Calculated properties

* Pb₄TeSe₃ (space group No. 221): LDA computed energy gap 0.00 eV
* (010)-oriented TiVCo₂Si₂ surface (space group No. 11), d_slab = 3.6 Å: LDA computed energy gap 0.00 eV
* MgSnN2 (space group R3m), (11-20) surface, 6.8 Å film: HSE06 computed energy gap 1.36 eV [measured: bulk MgSnN2 (alloy, Fm-3m): band gap = 2.3 eV]
* MgHg2S2Se (space group P3m1), (11-20) surface, 4.2 Å film: HSE06 computed energy gap 3.32 eV
* In (space group Im-3m), (001) surface, 9.3 Å film: PBEsol computed energy gap 0.00 eV [measured: bulk In (I4/mmm): band gap = 0 eV (a metal, no gap)]
* GeSi₃O₈ (space group No. 81): HSE06@PBE computed energy gap 7.11 eV
* (101̄0)-oriented 2H-SiGe surface, H-terminated 6.8 Å slab: HSE06@PBE computed energy gap 1.71 eV [measured: Si0.5Ge0.5 (alloy, amorphous): optical gap = 1.45 eV (film, hydrogenated a-Si,Ge:H, about 50 at.% Ge, glow discharge, Tauc plot)]
* Cu (space group Fm-3m), (001) surface, 10.7 Å film: LDA (VWN) computed energy gap 0.00 eV [measured: bulk Cu (Fm-3m): band gap = 0 eV (a metal, no gap)]
* Li2GeO3 (space group Cmc21): HSE06@PBE computed energy gap 5.56 eV [measured: optical gap = 6.0 eV]
* chalcopyrite MgSiN2 (space group I-42d): HSE06 computed energy gap 4.72 eV [measured: MgSiN2 (Pna21): band gap = 5.6 eV (X-ray emission and absorption)]
* Hg₄Te₃Se (space group No. 215): PBE+D4 computed energy gap 0.00 eV
* (101̄0)-oriented Ta₂NbC₃ surface (space group No. 164), d_slab = 5.4 Å: r2SCAN computed energy gap 0.00 eV